First-principles data

- K4 Si23 (space group Pm-3n, #223): BEEF-vdW lattice constant a 10.338 angstrom; vs measured: a = 10.3 Å (diffraction)
- manganese tungstate (space group P2/c, #13): PBE+D3 (remark: D3 may have made this false) low-frequency dielectric constant 20.3; vs measured: static permittivity 19.3 (298 K, eps11 component, 5-500 kHz)
- Cu1 Mn1 O2 (space group C2/m, #12): vdW-DF-cx mean atomic volume 11.3 Å³ per atom; vs measured: volume 11.38 Å³/atom (diffraction)
- double perovskite Ca2InNbO6: revPBE mean atomic volume 13.1 Å³ per atom; vs measured: volume 12.52 Å³/atom (diffraction)